## ordered Na0.25Li2.75P [P3m1]
r2SCAN+rVV10, Reuss's bound at 300 K results
bulk modulus in the Reuss approximation at T = 300 K from the r2SCAN meta-GGA: 35.7 GPa

## Hf2ZrO3 [P-62m]
r2SCAN, Reuss's bound at 300 K results
bulk modulus in the Reuss approximation at T = 300 K from the r2SCAN meta-GGA: 214.0 GPa

## Ba3GaN3 [P63/m]
r2SCAN, Reuss's bound at 300 K results
bulk modulus in the Reuss approximation at T = 300 K from the r2SCAN meta-GGA: 39.1 GPa

## post-perovskite calcium stannate
r2SCAN, Reuss's bound at 300 K results
bulk modulus in the Reuss approximation at T = 300 K from the r2SCAN meta-GGA: 140.4 GPa
expt.: CaSnO3 (Pnma): bulk modulus 162.6 GPa (single crystal, single-crystal X-ray diffraction under pressure)